[MACE-MPA-0 (machine-learned potential)] Ba2AuTlO4 (#123): formation energy = -1.6 eV per atom
[DFT-PBEsol] Al3In2NAs4 (Imm2): formation energy = -0.3 eV per atom
[hybrid DFT (HSE06)] HgCd4SSe4 (R3m): formation energy = -0.7 eV per atom
[HSE06+D3(BJ)] ordered VS1.5Se0.5 (#6): formation energy = -1.1 eV per atom
[DFT (LDA)] TiCuB (#63): formation energy = -0.6 eV per atom
[rVV10] IF (#14): formation energy = -1.2 eV per atom
[SOGGA] SrAc2S2H4 (#139): formation energy = -1.2 eV per atom
[hybrid DFT (HSE06)] Al2GeTe (#122) (remark: doubtful: it includes the strain energy of another functional's geometry): formation energy = -0.3 eV per atom
[PET-OMat-S (machine-learned potential)] FeCoSnSi3 (#5): formation energy = -0.1 eV per atom
[DFT-PBEsol] PdSn2 (#225): formation energy = -0.4 eV per atom [measured: PdSn2 (I41/acd): formation enthalpy = -150 kJ/mol, or -0.518 eV per atom (at 300 K, by direct drop calorimetry)]
[r2SCAN+D3(BJ)] HfTiSnS6 (#146): formation energy = -1.3 eV per atom
[hybrid DFT (HSE06)] Cs2PbClI2Br3 (#42): formation energy = -1.2 eV per atom
[WC] KAlPH (#186): formation energy = -0.5 eV per atom
[DFT (r2SCAN)] Cs2AlVTe4 (#5): formation energy = -0.9 eV per atom
[rev-vdW-DF2] Na2S3 (Fdd2) (remark: doubtful: it includes the strain energy of another functional's geometry): formation energy = -0.8 eV per atom [measured: Na2S3 (phase not stated): formation enthalpy = -103.4 kcal/mol (298 K)]
[r2SCAN+rVV10] Y2OSeF2 (R-3m): formation energy = -3.8 eV per atom